{"compound": "ScInGa2O6", "space_group": "R3", "system": "+2% uniaxial strain along [1-100]", "method": "PBEsol", "volume [Å³ per atom]": 10.9}
{"compound": "H3TeCCl3", "space_group": "P2_1/c", "system": "+1% strain applied along the [010] axis", "method": "r2SCAN+D3(BJ)", "lattice constant a [Å]": 10.20, "lattice constant b [Å]": 6.384, "lattice constant c [Å]": 10.56, "density [g/cm³]": 2.792, "mean distance to the nearest neighbour [Å]": 1.750, "shortest distance from Cl to its first shell of neighbours [Å]": 2.381, "measured": "H3TeCCl3 (P21/c): a = 10.307 Å (crystal structure determination, on the paper's own axes)"}
{"compound": "FeZn13", "space_group": "C2/m", "system": "+0.8% biaxial strain in the (001) plane", "method": "PBE", "density of states within about 0.4 eV of the Fermi level [states/eV per atom]": 0.280}
{"compound": "cesium silver antimony iodide", "space_group": "P4/mmm", "system": "(100) in-plane biaxial strain of +2.4%", "method": "WC", "remark": "doubtful", "energy relative to the unstrained cell [meV/atom]": 5.630}
{"compound": "TaNb4N5", "space_group": "C2/m", "method": "optB88-vdW", "volume [Å³ per atom]": 11.0}
{"compound": "Li8MnO6", "space_group": "R-3", "system": "external pressure of 2.5 GPa", "method": "PBEsol", "hole mass (harmonic mean over directions) [m_e]": 3.736, "largest spin moment on one atom [μB]": 2.718}
{"compound": "α-quartz germania", "method": "PBE", "density [g/cm³]": 4.031, "lattice constant a [Å]": 5.089, "lattice constant c [Å]": 5.766, "shortest distance from Ge to another atom [Å]": 1.766, "measured": "density = 4.23 g/cm³ (trigonal, C8 type), a = 4.985, c = 5.648 Å (trigonal)"}
{"compound": "Cd2SSe", "space_group": "P4/mmm", "system": "-0.8% strain applied along the [001] axis", "method": "r2SCAN+D4", "volume [Å³ per atom]": 21.3}
{"compound": "MoVS4", "space_group": "P-6m2", "method": "PBE+D3(BJ)", "formation energy [eV per atom]": -1.01}
{"compound": "K2TaNbO6", "space_group": "Fm-3m", "method": "PBE", "volume [Å³ per atom]": 13.0}
{"compound": "LuAP", "space_group": "I4/mcm", "method": "PBE", "lattice constant a [Å]": 5.200, "lattice constant c [Å]": 7.371, "density [g/cm³]": 8.329, "mean distance to the nearest neighbour [Å]": 1.955, "measured": "LuAlO3 (perovskite, Pnma): density = 8.3 g/cm³ (single crystal, Ce-activated)"}
{"compound": "cubic rubidium lead bromide", "space_group": "Pm-3m", "method": "GLLB-SC", "electron effective mass [electron masses]": 0.25}